Computed values

| crystal | space group | system | method | remark | result | lab value |
|---|---|---|---|---|---|---|
| NaPb3 | Pm-3m | - | DFT (r2SCAN) | - | bulk modulus 37 GPa | - |
| CaMgRb$_{2}$F$_{6}$ | Fm$\bar{3}$m | - | BLYP | - | theoretical band gap 6.87 eV | - |
| K2NiF4-type dicalcium silicate | - | - | DFT-LDA | - | mean electron mass 0.61 electron masses | - |
| GeSn$_{3}$Si$_{2}$N$_{8}$ | C2 | +1.5% isotropic strain within the (001) plane | SevenNet-l3i5 (machine-learned potential) | - | energy relative to the unstrained cell 5.019 meV/atom; mean in-plane stress, positive in tension 4.130 GPa | - |
| PbMnTe$_{2}$ | C2/m | - | MACE-MPA-0 (machine-learned potential) | - | energy of formation -0.24 eV per atom | - |
| Ga$_{2}$TeS | R$\bar{3}$m | +1% isotropic strain within the (10$\bar{1}$0) plane | DFT-LDA | - | density of states within about 0.2 eV of the Fermi level 0.444 states/eV per atom; mean Fermi velocity 8.142 10⁵ m/s; energy relative to the unstrained cell 1.445 meV/atom; mean in-plane stress, positive in tension 0.992 GPa | - |
| BaGdSi$_{4}$ | Immm | - | DFT (PBEsol) | - | volume 21.8 Å³ per atom | - |
| wurtzite zinc telluride | - | - | DFT (PBE) | doubtful | mean electronic relative permittivity 8.761; long-wavelength refractive index (mean over directions) 2.960 | ZnTe (F-43m): electronic permittivity 7.3 (optical dielectric constant), refractive index 2.719 (at 2000 nm, 293 K, recommended fit to published measurements) |
| MnS | Fm-3m | at 2 GPa | DFT (PBE) | - | volume 16.0 Å³ per atom | MnS (F-43m) at ambient pressure: volume 21.95 Å³/atom (diffraction) |
| TaVN2 | P-6 | +1.5% uniaxial strain along [1-100] | PW91 | - | density of states within about 0.4 eV of the Fermi level 0.250 states/eV per atom | - |
| HfZr$_{2}$SnS$_{8}$ | I$\bar{4}$ | under 4 GPa pressure | PET-MAD-S 1.6 (machine-learned potential) | - | volume 20.2 Å³ per atom | - |
| Bi$_{2}$FeAlS$_{6}$ | R3 | - | DFT (PBEsol) | - | net moment 0.50 μB per atom | - |
| SrTaNO2 | Pmc21 | - | DFT (PBEsol) | - | transverse speed of sound in a polycrystal 3.429 km/s; elastic Debye temperature 482.1 K | - |
| PdAgCu$_{2}$ | P4/mmm | cell parameters taken from AuAgCu$_{2}$ | revPBE | doubtful | mean Fermi velocity 7.968 10⁵ m/s | - |
| Li$_{2}$NbBiO$_{6}$ | R3 | - | SevenNet-0 (machine-learned potential) | - | volume 12.4 Å³ per atom | - |
| 51R-SiC | R3m | +0.5% biaxial strain in the (0001) plane | DFT (r2SCAN) | - | volume 10.4 Å³ per atom | unstrained SiC (51-layer polytype, R3m): volume 10.34 Å³/atom (diffraction) |
| ZrTiP2Cl2 | - | sheet, +0.5% biaxial strain in its plane | DFT (PBE) | - | mean distance to the nearest neighbour 2.522 Å; height between the outermost atoms 5.400 Å; shortest distance from Ti to its first shell of neighbours 2.481 Å; longest distance from Ti to its first shell of neighbours 2.541 Å | - |
| MgCd$_{4}$ZnTe$_{6}$ | Cm | +1% isotropic strain within the (001) plane | DFT (PBE) | - | hole mass (harmonic mean over directions) 0.188 m_e; energy relative to the unstrained cell 1.067 meV/atom; mean in-plane stress, positive in tension 0.490 GPa | - |
| Sn2GeSiO8 | I-4 | +0.8% biaxial strain in the (110) plane | DFT (PBEsol) | - | mean electron mass 0.20 electron masses | - |
| GdRu2Ge2 | I4/mmm | - | DFT (r2SCAN) | - | density of states within about 0.2 eV of the Fermi level 0.509 states/eV per atom; largest spin moment on one atom 6.831 μB | - |
| BiSb$_{3}$S$_{2}$Te$_{4}$ | R3m | - | PBE+D3(BJ) | - | lattice constant a 4.179 Å; lattice constant c 57.65 Å; density 6.563 g/cm³; mean distance to the nearest neighbour 2.920 Å; shortest distance from S to its first shell of neighbours 2.728 Å; longest distance from S to its first shell of neighbours 2.774 Å | - |
| BaCaZr$_{2}$O$_{6}$ | P4/mmm | - | DFT (PBEsol) | - | shear modulus (Hill average) 76.22 GPa; Young's modulus (Hill average) 198.0 GPa; elastic constant C11 334.0 GPa; elastic constant C12 82.87 GPa; elastic constant C13 76.15 GPa | - |
| Sc$_{2}$ZnPb | P4/mmm | - | DFT (PBE) | - | theoretical band gap 0.00 eV | - |
| TbCo2Ni3 | Cmmm | -2% biaxial strain in the (100) plane | DFT (PBEsol) | - | longest distance from Tb to its first shell of neighbours 3.067 Å; strain normal to the (100) plane 1.883 % | - |
| Bi$_{3}$AsSe$_{6}$ | - | ultrathin sheet, +2.4% uniaxial strain along the shortest lattice vector | PBE0@PBE | doubtful | ionization potential 6.56 eV | - |
| Sn$_{3}$S$_{2}$Se | P$\bar{3}$m1 | - | DFT (PBE) | - | density 5.331 g/cm³; mean distance to the nearest neighbour 2.946 Å; lattice constant a 4.185 Å; lattice constant c 10.25 Å; mean distance from the Sn site to its 6 nearest neighbours 2.960 Å | - |
| Cd$_{2}$ZnO$_{3}$ | C2/m | cell parameters taken from Sn$_{2}$ZnO$_{3}$ | DFT (r2SCAN) | - | density of states within about 0.4 eV of the Fermi level 0.309 states/eV per atom | - |
| Sc$_{4}$InN$_{5}$ | R$\bar{3}$m | -1% isotropic strain within the (0001) plane | DFT (PBE) | - | lattice constant a 3.198 Å; lattice constant c 39.46 Å; density 5.197 g/cm³; mean distance to the nearest neighbour 2.256 Å; shortest distance from In to its first shell of neighbours 2.317 Å; longest distance from In to its first shell of neighbours 2.317 Å | - |
| L12 NiAu$_{3}$ | - | uniaxial strain ε = +1.5% along [110] | DFT (PBEsol) | doubtful | density of states within about 0.2 eV of the Fermi level 0.638 states/eV per atom; mean Fermi velocity 4.916 10⁵ m/s | - |
| LuGa$_{2}$AlO$_{6}$ | Cm | - | WC | doubtful: it includes the strain energy of another functional's geometry | energy of formation -2.55 eV per atom | - |
| SbNbO$_{4}$ | Cmmm | - | DFT (r2SCAN) | - | volume 13.4 Å³ per atom | SbNbO4 (Pna21): volume 13.47 Å³/atom (diffraction) |
| PtNiGeSi | P2$_{1}$/m | - | DFT (PBE) | - | density of states within about 0.2 eV of the Fermi level 0.371 states/eV per atom | - |